{"compound": "monoclinic Ni5Na8O10", "space_group": "Cm", "method": "PBE+U", "calculated E_CBM − E_VBM over the mesh k-points only (may exceed the true E_g, taken as 0 if below 0.1 eV) [eV]": 1.04}
{"compound": "Ga2TeSe", "space_group": "R3m", "system": "-1.2% biaxial strain in the (0001) plane", "method": "r2SCAN+D3(BJ)", "E(ε) − E(0) [meV atom⁻¹]": 2.892, "⟨σ_∥⟩ (tension positive) [GPa]": -1.310}
{"compound": "rhombohedral SnZn2SiO6", "space_group": "R3", "system": "under biaxial strain of +3% in the (0001) plane", "method": "rigid-ion Morse (force field)", "average volume per atom [Å³ per atom]": 10.6}
{"compound": "GaN", "system": "4 GPa", "experiment": "GaN (P63mc) at ambient pressure: a = 3.19, c = 5.189 Å, density = 6.095 g/cm³", "method": "DFT (PBEsol)", "cell length a [angstrom]": 3.160, "unit-cell parameter c [angstrom]": 5.149, "ρ_calc [g/cm³]": 6.245, "mean NN distance [angstrom]": 1.932, "shortest Ga–neighbor distance in the first coordination shell [angstrom]": 1.932, "d_max from Ga to its first coordination shell [angstrom]": 1.939}
{"compound": "orthorhombic FeGe2", "space_group": "Fmmm", "system": "shear strain of +3% between the [100] and [001] directions", "experiment": "unstrained FeGe2 (I4/mcm): ordered moment = 1.2 μB (for Fe)", "method": "DFT (PBEsol)", "DOS within ~0.4 eV of E_F [states/eV per atom]": 0.466, "highest spin moment of any atom [Bohr magnetons]": 1.284, "shear component of the stress tensor [GPa]": 2.154}
{"compound": "monoclinic AlFeBi2O6", "space_group": "C2/m", "system": "8 GPa", "method": "DFT (PBE)", "remark": "doubtful", "highest spin moment of any atom [Bohr magnetons]": 1.578}
{"compound": "monoclinic Sn3GeSi2N8", "space_group": "Pm", "system": "+3% biaxial (001) strain at constant perpendicular cell length", "method": "DFT (PBEsol)", "average electron effective mass [m_e]": 0.21}
{"compound": "monoclinic Al3Ga2Sb2As3", "space_group": "Cm", "method": "rSCAN", "calculated minimum direct band gap [eV]": 0.842}
{"compound": "hexagonal HfN", "space_group": "P63/mmc", "method": "r2SCAN meta-GGA", "remark": "doubtful: it includes the strain energy of another functional's geometry", "relative energy (rocksalt phase = 0) [meV atom⁻¹]": 17.60}
{"compound": "beta-Si3N4", "experiment": "Si3N4 (amorphous): band gap = 5.0 eV (approximate value)", "method": "HSE06 hybrid DFT", "calculated bandgap energy [eV]": 5.74}
{"compound": "monoclinic AlInS3", "space_group": "Cm", "system": "-1% [010] uniaxial strain", "method": "PBE+D3(BJ)", "average volume per atom [Å³ per atom]": 20.6}
{"compound": "NaCl", "system": "4 GPa", "experiment": "NaCl (NaCl structure, Fm-3m) at ambient pressure: band gap = 8.5 eV (approximate value)", "method": "GW (G0W0@PBE)", "calculated minimum direct band gap [eV]": 8.613}
{"compound": "hexagonal LiI", "space_group": "P63mc", "system": "under biaxial strain of -1.5% in the (0001) plane", "method": "DFT (PBE)", "average electron effective mass [m_e]": 0.34}
{"compound": "orthorhombic Al5P4Sb", "space_group": "Imm2", "method": "DFT (PBE)", "average electron effective mass [m_e]": 0.34}
{"compound": "trigonal MoW3S2Se6", "space_group": "P3m1", "system": "under biaxial strain of +0.8% in the (0001) plane", "method": "GLLB-SC", "orientationally averaged effective hole mass (harmonic average) [m_e]": 1.128}
{"compound": "hexagonal Bi3Ni4Sb", "space_group": "P-6m2", "method": "MACE-MPA-0 (machine-learned potential)", "average volume per atom [Å³ per atom]": 19.4}
{"compound": "monoclinic InAuBr4", "space_group": "C2/m", "method": "PBE+D3(BJ)", "remark": "without LO-TO splitting", "highest Γ-point phonon frequency [cm-1]": 181}
{"compound": "tetragonal MgSn5S6", "space_group": "P4mm", "method": "rev-vdW-DF2", "average volume per atom [Å³ per atom]": 24.9}
{"compound": "orthorhombic BiAlNi6", "space_group": "Pmm2", "method": "PET-OMat-S (machine-learned potential)", "formation energy per atom [eV atom⁻¹]": -0.09}
{"compound": "MnSi2", "space_group": "I4/mmm", "method": "DFT-LDA", "bulk modulus B_0 [GPa]": 209}
{"compound": "Ba2MgB6O12", "space_group": "R-3", "system": "at 3 GPa", "experiment": "Ba2MgB6O12 (R-3) at ambient pressure: volume = 11.57 Å³/atom (293 K, diffraction)", "method": "DFT (PBE)", "average volume per atom [Å³ per atom]": 11.4}
{"compound": "rhombohedral NbTaLi2O6", "space_group": "R3", "method": "DFT (PBE)", "cell length a [angstrom]": 5.189, "unit-cell parameter c [angstrom]": 13.96, "ρ_calc [g/cm³]": 5.873, "mean NN distance [angstrom]": 1.940, "shortest Nb–neighbor distance in the first coordination shell [angstrom]": 1.901, "d_max from Nb to its first coordination shell [angstrom]": 2.122}
{"compound": "tetragonal MoWO6", "space_group": "P4/n", "method": "vdW-DF-cx", "calculated bandgap energy [eV]": 0.75}
{"compound": "tetragonal Al2FeRu", "space_group": "P4/mmm", "system": "6 GPa", "method": "PW91", "DOS within ~0.2 eV of E_F [states/eV per atom]": 0.907, "average Fermi velocity [10⁵ m/s]": 3.612, "spin polarisation of the electronic states near the Fermi level [%]": -45.47, "highest spin moment of any atom [Bohr magnetons]": 0.772}
{"compound": "orthorhombic NiCoSi2", "space_group": "Pmn21", "system": "under biaxial strain of -1.5% in the (100) plane", "method": "DFT (PBE)", "cell length a [angstrom]": 3.245, "lattice constant b [angstrom]": 5.143, "unit-cell parameter c [angstrom]": 5.713, "ρ_calc [g/cm³]": 6.054, "mean NN distance [angstrom]": 2.273, "shortest Co–neighbor distance in the first coordination shell [angstrom]": 2.287}
{"compound": "monoclinic NiFeW4B4", "space_group": "C2/m", "system": "under biaxial strain of +1.5% in the (100) plane", "method": "DFT (PBEsol)", "d_max from Ni to its first coordination shell [angstrom]": 2.099, "lattice strain perpendicular to the (100) planes [%]": -1.022}
{"compound": "trigonal Al4Se3S", "space_group": "P3m1", "system": "under biaxial strain of -3% in the (0001) plane", "method": "PBE+D3(BJ)", "orientationally averaged effective hole mass (harmonic average) [m_e]": 0.485, "E(ε) − E(0) [meV atom⁻¹]": 17.10, "⟨σ_∥⟩ (tension positive) [GPa]": -3.996}
{"compound": "monoclinic PdCoSi2", "space_group": "P21", "system": "+1% biaxial (001) strain at constant perpendicular cell length", "method": "DFT (PBE)", "calculated bandgap energy [eV]": 0.00}
{"compound": "L12 Pt3Mn", "space_group": "Pm-3m", "experiment": "ordered moment = 3.6 μB (Cu3Au type, for Mn, 77 K, neutron diffraction and magnetization)", "method": "DFT (PBE)", "DOS within ~0.2 eV of E_F [states/eV per atom]": 0.762, "average Fermi velocity [10⁵ m/s]": 4.127, "spin polarisation of the electronic states near the Fermi level [%]": 23.15, "highest spin moment of any atom [Bohr magnetons]": 3.701}
{"compound": "coesite (SiO2)", "experiment": "volume = 11.39 Å³/atom (diffraction)", "method": "PBE+D3(BJ)", "average volume per atom [Å³ per atom]": 11.5}
{"compound": "orthorhombic Ta2SiGe3", "space_group": "Amm2", "method": "PBE+SOC", "remark": "doubtful: it includes the strain energy of another functional's geometry", "formation energy per atom [eV atom⁻¹]": -0.22}
{"compound": "GeSi3", "space_group": "Pmc21", "system": "+6.75% shear strain between [001] and [100]", "method": "GFN1-xTB (tight binding)", "wavenumber of the lowest-lying optical phonon at the Brillouin zone centre (negative if imaginary) [cm-1]": 64.35}